crystal	space group	case	experiment	functional	remark	result
Th₂BiN₂	I4/mmm, tetragonal	-	-	PET-OMat-S (machine-learned potential)	-	C44 26.35 GPa; isotropic Poisson ratio (VRH) 0.270; longitudinal wave speed cL in a polycrystal 3.420 km s⁻¹; isotropic aggregate VS 1.920 km s⁻¹; Debye temperature from elastic constants 221.6 K
Co	Fm3̄m, cubic	-	C12 = 160 GPa (298 K), C44 = 92 GPa (298 K), Poisson's ratio = 0.337 (β (fcc), 298 K); Co (P63/mmc): longitudinal speed of sound = 5.88 km/s (293 K), transverse speed of sound = 3.1 km/s (293 K); Co (cubic close-packed (fcc), nanocrystalline, Fm-3m): ordered moment = 1.8 μB (film, 21.6 nm, for Co, 300 K, SQUID magnetometry)	GGA-PBE	-	C12 171.3 GPa; C44 144.2 GPa; largest local spin magnetic moment μ_spin 1.669 Bohr magnetons; isotropic Poisson ratio (VRH) 0.294; longitudinal wave speed cL in a polycrystal 6.196 km s⁻¹; isotropic aggregate VS 3.349 km s⁻¹
Ni₃Cu₃Sn₂	Pm, monoclinic	biaxially strained by +3% in the (001) plane	-	GGA-PBE	-	DOS within ~0.2 eV of EF 0.551 states/eV per atom; strain energy Es 14.19 meV/atom; average in-plane stress (σxx + σyy)/2 (tensile > 0) 5.540 GPa
HfZrTi₂Se₈	C222, orthorhombic	-	-	r2SCAN meta-GGA	-	lattice parameter a 7.374 Å; cell parameter along the b axis 11.04 Å; c-axis length 7.374 Å; calculated density 5.519 g/cm^3; ⟨dNN⟩ 2.570 Å
Ge₃Si₃N₈	R3, rhombohedral	-	-	GGA-PBE	-	Hill shear modulus 122.1 GPa; Hill-averaged Young's modulus 308.6 GPa; C11 410.6 GPa; C12 133.5 GPa; C13 104.9 GPa
Zr₃NbC₄	Pm3̄m, cubic	-	-	rev-vdW-DF2	-	volume 12.4 A^3/atom
Pb₂ZrTiO₆	P4/mmm, tetragonal	at 9 GPa	-	r2SCAN meta-GGA	doubtful	CBM effective mass 0.78 m₀
Ba₃Ca	Fm3̄m, cubic	-	-	r2SCAN meta-GGA	-	DOS within ~0.2 eV of EF 1.618 states/eV per atom; total-energy difference E − E_P63/mmc -11.41 meV/atom
Pb2MgMoO6	I4/m	-3% biaxial strain in the (001) plane	-	GGA-PBE	-	calculated energy band gap 1.35 eV
Hf2SnGeO8	Cmmm	+1.5% biaxial strain in the (010) plane, other dimensions held	-	rev-vdW-DF2	-	hole effective mass mh* harmonically averaged over directions 1.809 m₀
Sc₄InN₅	R3̄m, rhombohedral	-	-	GGA-PBE	doubtful: it includes the strain energy of another functional's geometry	ΔEf -1.44 eV atom⁻¹
Mo₇RuN₈	P3̄m1, trigonal	biaxially strained by -1% in the (0001) plane	-	r2SCAN meta-GGA	-	DOS within ~0.4 eV of EF 0.447 states/eV per atom
Cd3ZnS4	P3m1	-	-	DFT-LDA	-	ΔEf -0.72 eV atom⁻¹
SrPbPI	Pmm2, orthorhombic	-	-	GGA-PBE	-	volume 45.4 A^3/atom
TaNb₃P₄	P1, triclinic	Cm ordering	-	r2SCAN meta-GGA	-	lattice parameter a 4.714 Å; cell parameter along the b axis 4.714 Å; c-axis length 6.184 Å; calculated density 7.626 g/cm^3; ⟨dNN⟩ 2.534 Å
TaNbP2	P-6m2	-	-	GGA-PBE	-	DOS within ~0.2 eV of EF 0.183 states/eV per atom; average Fermi velocity 3.354 10⁵ m/s; Hill shear modulus 120.5 GPa; Hill-averaged Young's modulus 299.3 GPa; C11 278.3 GPa; C12 112.5 GPa
HgSiN₂	P3m1, trigonal	at 2.5 GPa	-	r2SCAN meta-GGA	-	volume 12.1 A^3/atom
CoFePt₃Ni₃	P4̄m2, tetragonal	-	-	GGA-PBE	-	DOS within ~0.2 eV of EF 1.153 states/eV per atom; DOS spin polarization near EF -70.64 %; largest local spin magnetic moment μ_spin 3.083 Bohr magnetons
Sc4AlN5	Immm	+3% biaxial strain in the (001) plane	-	MACE-MPA-0 (machine-learned potential)	-	strain energy Es 27.64 meV/atom; average in-plane stress (σxx + σyy)/2 (tensile > 0) 12.92 GPa
Ba₂FeTaO₆	P4/mmm, tetragonal	FM	-	GGA-PBE	-	net spin moment 0.43 Bohr magnetons per atom
InGe	I4̄m2, tetragonal	-	-	r2SCAN meta-GGA	-	DOS within ~0.2 eV of EF 0.459 states/eV per atom; average Fermi velocity 10.55 10⁵ m/s
CsCl-type HfIr	-	-	-	rVV10	doubtful	DOS within ~0.2 eV of EF 1.020 states/eV per atom; average Fermi velocity 4.977 10⁵ m/s
Au4PbSiP2Bi2	Amm2	-	-	GGA-PBEsol	-	calculated density 10.14 g/cm^3; ⟨dNN⟩ 2.426 Å; lattice parameter a 10.80 Å; cell parameter along the b axis 3.701 Å; c-axis length 12.32 Å; average distance from the Bi site to its 6 nearest neighbors 2.839 Å
KGd₂CuS₄	Cmcm, orthorhombic	-	-	PBE+U	-	volume 23.7 A^3/atom